DFT results

SG4 gives orthorhombic ordered ScAl0.5Ga0.5 (space group Amm2, orthorhombic) (remark: doubtful: the cell and its end members may not have kept one structure) a ΔE_mix vs. Cmcm ScGa and Cmcm ScAl of 5.639 meV per atom.
LDA predicts that InAlP2 (space group P3m1) (-2.25% uniaxial strain along [0001]) has a strain-induced change in total energy of 5.094 meV per atom and a σ_uniaxial (tensile > 0) of -3.210 GPa.
LDA predicts that IrOCl (space group P3m1) (remark: doubtful: it relaxed to a cell whose proportions differ from the given one's by over 8%) has an atomic volume of 13.6 A^3/atom.
rVV10 predicts that trigonal ZrPtSSe3 (space group P3m1, trigonal) has a lowest optical-branch frequency at the BZ center (negative for an imaginary mode) of 27.56 cm^-1.
PBEsol predicts that hexagonal InGaO3 has an atomic volume of 11.6 A^3/atom. As measured, it has a volume of 11.42 Å³/atom (diffraction).
PBEsol gives SrTaIr (space group P4/nmm) a calculated band-gap energy of 0.00 eV.
PBEsol gives rhombohedral LaPtNiSn (space group R3m, rhombohedral) a single-crystal elastic constant C13 of 66.51 GPa, a single-crystal elastic constant C33 of 105.4 GPa, a single-crystal elastic constant C44 of 28.98 GPa, a Drude plasma energy ħω_p averaged over directions of 4.526 eV, an intraband plasma frequency ωp (E ∥ ab) of 5.126 eV and an intraband plasma frequency ωp (E ∥ c) of 2.986 eV.
PBEsol gives cubic RuCu2Al (space group F-43m, cubic) a single-crystal elastic constant C44 of 118.5 GPa and a Poisson's ratio (Hill) of 0.357.
PBEsol gives rhombohedral Ca2Pd3Ge (space group R-3m, rhombohedral) a ΔEf of -0.80 eV per atom.
LDA gives monoclinic Ag3BiS2Te2 (space group C2, monoclinic) a DOS near EF (about ±0.2 eV) of 0.605 states/eV per atom.
HSE12 predicts that MnP-type nickel monosilicide has a calculated band-gap energy of 0.00 eV. As measured, it has a band gap of 0 eV (metallic, no gap).
PBEsol+D3(BJ) gives cubic BaRaCaSO6 (space group F-43m, cubic) a CBM effective mass of 0.50 m_e.
r2SCAN+SOC gives orthorhombic B3AlP3As (space group Amm2, orthorhombic) an atomic volume of 14.4 A^3/atom.
HSE06 predicts that monoclinic AlGa2P2Sb (space group Cm, monoclinic) (+1% (100) biaxial strain) has a calculated direct gap Eg,dir of 1.548 eV.
PBEsol gives monoclinic Ge2MnTe4 (space group C2/m, monoclinic) a net spin moment of 0.48 μB/atom.
optB88-vdW predicts that KMg4Sb3 (space group R-3m) has a single-crystal elastic constant C13 of 12.86 GPa, a single-crystal elastic constant C33 of 43.51 GPa, a single-crystal elastic constant C44 of 18.32 GPa, a Poisson's ratio (Hill) of 0.229, a longitudinal acoustic velocity (polycrystalline average) of 4.032 km/s and a transverse acoustic velocity vT in polycrystalline form of 2.389 km/s.
PBEsol predicts that rhombohedral LaAgNiZn (space group R3m, rhombohedral) has a ⟨ρλ⟩ (orientational average) of 13.09 10⁻¹⁶ Ω m², a basal-plane resistivity scaling figure of merit (ρ0λ) of 10.66 10⁻¹⁶ Ω m², a product of resistivity and electron mean free path along the c direction of 23.98 10⁻¹⁶ Ω m², a Poisson's ratio (Hill) of 0.350, a longitudinal acoustic velocity (polycrystalline average) of 3.871 km/s and a transverse acoustic velocity vT in polycrystalline form of 1.858 km/s.
PBEsol gives YTlS2 (space group C2/m) a cell parameter a of 6.860 Å, a cell parameter along the b axis of 3.962 Å, a lattice parameter c of 7.717 Å, a mass per unit volume of 5.925 g/cm³, a mean nearest-neighbour distance of 2.839 Å and a mean interatomic distance between sulfur and its 6 nearest neighbouring atoms of 2.950 Å.
r2SCAN-L predicts that In2Ga6Se7S (space group P3m1) (+1% biaxial strain in the (0001) plane) has a calculated direct gap Eg,dir of 0.831 eV.
HISS predicts that tetragonal TiS2 (titanium disulfide) (space group I4/m, tetragonal) has a calculated direct gap Eg,dir of 1.436 eV.
PBEsol gives orthorhombic Sc9Ni2Pd (space group Immm, orthorhombic) a bulk elastic modulus of 72 GPa.
AM05 predicts that monoclinic Na2Ga2TeSe3 (space group C2, monoclinic) has a calculated direct gap Eg,dir of 1.763 eV.
HSE06 gives monoclinic AgZnAlTe3 (space group Cm, monoclinic) (remark: without LO-TO splitting) a highest optical phonon frequency at Γ of 333 cm^-1.
MS-PBEl predicts that orthorhombic MoRh2 (space group Immm, orthorhombic) has a ΔEf of -0.18 eV per atom.